Computed values

At the WC level, MgSiO3 (C2/m) shows a calculated band gap of 4.42 eV. Experiment gives MgSiO3 (enstatite, Pbca) a band gap of 8.8 eV (300 K, normal-incidence specular reflectance).

According to DFT-LDA, the (100) surface of YNi2B2C (I4/mmm) (5.3 Å film) has a calculated band gap of 0.00 eV. In the lab, bulk YNi2B2C (I4/mmm) shows a band gap of 0 eV (a metal, no gap).